{"formula": "GaB3Sb4", "sg": "P-43m", "xc": "DFT (LDA)", "remark": "doubtful: the k-mesh, or the interpolation on it, may be too coarse", "Hill-averaged shear modulus GH [GPa]": 56.83, "Young's modulus E in the Hill approximation [GPa]": 141.0, "elastic stiffness coefficient c11 [GPa]": 152.4, "elastic stiffness coefficient c12 [GPa]": 59.76, "elastic stiffness coefficient c44 [GPa]": 65.16, "ν (Hill average)": 0.241}
{"formula": "Mn2ZnS3", "sg": "Immm", "xc": "PET-OMat-S (machine-learned potential)", "remark": "not the ground state", "Hill-averaged shear modulus GH [GPa]": 38.15, "Young's modulus E in the Hill approximation [GPa]": 94.67, "ν (Hill average)": 0.241, "longitudinal sound speed in the polycrystalline material [km/s]": 5.052, "S-wave velocity of the polycrystalline material [km/s]": 2.952, "Debye characteristic temperature from elastic data [K]": 377.9}
{"formula": "Ge2Sn3SiN8", "sg": "Pm", "xc": "SevenNet-l3i5+D3(BJ) (machine-learned potential)", "Hill-averaged shear modulus GH [GPa]": 46.01, "Young's modulus E in the Hill approximation [GPa]": 121.1, "maximum zone-centre phonon frequency ω_max of the modelled cell [cm⁻¹]": 905.8, "mixing energy relative to GeSi2N4 and GeSn2N4 in the Pm structure [meV atom⁻¹]": 44.02}
{"formula": "CuAu-ordered Al0.5Ga0.5As", "xc": "DFT-PBEsol", "Hill-averaged shear modulus GH [GPa]": 41.01, "Young's modulus E in the Hill approximation [GPa]": 103.2, "mixing energy relative to GaAs and AlAs in the F-43m structure [meV atom⁻¹]": 4.308, "ν (Hill average)": 0.258, "longitudinal sound speed in the polycrystalline material [km/s]": 5.292, "S-wave velocity of the polycrystalline material [km/s]": 3.023}
{"formula": "ordered Ga0.5Al0.5As0.5P0.5", "sg": "I2_12_12_1", "xc": "DFT-PBE", "Hill-averaged shear modulus GH [GPa]": 44.44, "Young's modulus E in the Hill approximation [GPa]": 110.5, "mixing energy relative to GaAlAs2 and GaAlP2 in the P-4m2 structure [meV atom⁻¹]": 4.064, "ν (Hill average)": 0.243, "empirical Vickers hardness estimate [GPa]": 6.711, "longitudinal sound speed in the polycrystalline material [km/s]": 5.877}
{"formula": "ordered YAl1.5In1.5N4", "sg": "R-3m", "xc": "PET-OMAD-S+D3(BJ) (machine-learned potential)", "Hill-averaged shear modulus GH [GPa]": 108.6, "Young's modulus E in the Hill approximation [GPa]": 275.5, "elastic stiffness coefficient c11 [GPa]": 344.8, "elastic stiffness coefficient c12 [GPa]": 151.9, "elastic stiffness coefficient c13 [GPa]": 98.08, "elastic stiffness coefficient c33 [GPa]": 401.4}
{"formula": "ordered InP0.25As0.75", "sg": "Amm2", "xc": "DFT (LDA)", "remark": "doubtful", "Hill-averaged shear modulus GH [GPa]": 26.28, "Young's modulus E in the Hill approximation [GPa]": 69.10, "ν (Hill average)": 0.315, "empirical Vickers hardness estimate [GPa]": 3.969, "longitudinal sound speed in the polycrystalline material [km/s]": 4.199, "S-wave velocity of the polycrystalline material [km/s]": 2.184}
{"formula": "ordered Na0.5Li0.5TaO3", "sg": "R3", "xc": "MACE-MPA-0 (machine-learned potential)", "Hill-averaged shear modulus GH [GPa]": 36.41, "Young's modulus E in the Hill approximation [GPa]": 93.29, "maximum zone-centre phonon frequency ω_max of the modelled cell [cm⁻¹]": 791.9, "mixing energy relative to LiTaO3 and NaTaO3 in the R-3 structure [meV atom⁻¹]": 9.314, "ν (Hill average)": 0.281, "longitudinal sound speed in the polycrystalline material [km/s]": 4.300}
{"formula": "ordered BaSe0.75S1.25", "sg": "P1", "xc": "MACE-MPA-0+D3(BJ) (machine-learned potential)", "Hill-averaged shear modulus GH [GPa]": 10.56, "Young's modulus E in the Hill approximation [GPa]": 28.93, "maximum zone-centre phonon frequency ω_max of the modelled cell [cm⁻¹]": 423.4, "mixing energy relative to BaSe2 and BaS2 in the C2/c structure [meV atom⁻¹]": 28.69, "ν (Hill average)": 0.370, "longitudinal sound speed in the polycrystalline material [km/s]": 3.471}
{"formula": "Ca9SnGe2O3", "sg": "P-3m1", "xc": "SevenNet-l3i5 (machine-learned potential)", "Hill-averaged shear modulus GH [GPa]": 34.68, "Young's modulus E in the Hill approximation [GPa]": 87.49, "maximum zone-centre phonon frequency ω_max of the modelled cell [cm⁻¹]": 318.0, "mixing energy relative to Ca3SnO and Ca3GeO in the Pm-3m structure [meV atom⁻¹]": 0.583}
{"formula": "TaVN2", "sg": "Imm2", "xc": "MACE-MPA-0 (machine-learned potential)", "Hill-averaged shear modulus GH [GPa]": 122.8, "Young's modulus E in the Hill approximation [GPa]": 326.0, "ν (Hill average)": 0.328, "longitudinal sound speed in the polycrystalline material [km/s]": 6.652, "S-wave velocity of the polycrystalline material [km/s]": 3.368, "Debye characteristic temperature from elastic data [K]": 522.3}
{"formula": "FeCoNi", "sg": "Imm2", "xc": "SevenNet-0 (machine-learned potential)", "Hill-averaged shear modulus GH [GPa]": 43.94, "Young's modulus E in the Hill approximation [GPa]": 117.8, "lab value": "FeCoNi (alloy, Fm-3m): Young's modulus 174 GPa (isotropic average from single-crystal sound velocities); FeCoNi (fcc, Fm-3m): shear modulus 62.1 GPa"}